DFT results

## CsZn2Sb2 [I4/mmm]
r²SCAN+rVV10 results
average volume per atom: 29.6 A^3/atom

## VCs2OF5 [I4mm, No. 107]
PBEsol results
average volume per atom: 19.8 A^3/atom

## ZrB2O4F2 [Fmm2, No. 42]
HSE06 results
average volume per atom: 12.3 A^3/atom

## RhRb2H7 [Fmm2, No. 42]
r²SCAN results
average volume per atom: 16.5 A^3/atom

## LiAlC2N4 [P2/m, No. 10]
r²SCAN+rVV10 results
average volume per atom: 9.7 A^3/atom

## Pb4Cs4Cl3F9 [P4mm, No. 99]
PBEsol results
average volume per atom: 26.0 A^3/atom

## ThCuCsSe3 [Cmcm, No. 63]
r²SCAN+rVV10 results
average volume per atom: 30.1 A^3/atom

## BiRuTh [F-43m, No. 216]
r²SCAN results
average volume per atom: 26.0 A^3/atom

## Ga2Ni2Ge [P-3m1, No. 164]
r²SCAN results
average volume per atom: 13.7 A^3/atom

## Hg3SbS4Cl [P63mc, No. 186]
r²SCAN+rVV10 results
average volume per atom: 25.1 A^3/atom

## Na7Al3O8 [P-1]
r²SCAN+rVV10 results
average volume per atom: 12.6 A^3/atom
observed: volume 12.83 Å³/atom (diffraction)

## Sn2RuZr5 [I4/mcm, No. 140]
r²SCAN+rVV10 results
average volume per atom: 21.7 A^3/atom

## Mg3LaN3 [P63/m, No. 176]
HSE06 results
average volume per atom: 15.7 A^3/atom

## Sn2PbBaO6 [R3, No. 146]
HSE06 results
average volume per atom: 16.6 A^3/atom

## NaBiCl4 [P-1]
r²SCAN+rVV10 results
average volume per atom: 25.5 A^3/atom

## Tl3Pt2Pd [Cmmm, No. 65]
r²SCAN+rVV10 results
average volume per atom: 21.4 A^3/atom